Compound  Case  experimental value  Functional  Theoretical band gap [eV]
WZ InP  start: r²SCAN  InP (P63mc): band gap 1.42 eV (nanostructure, 300 K, photoluminescence)  GW (G0W0@r2SCAN)  1.7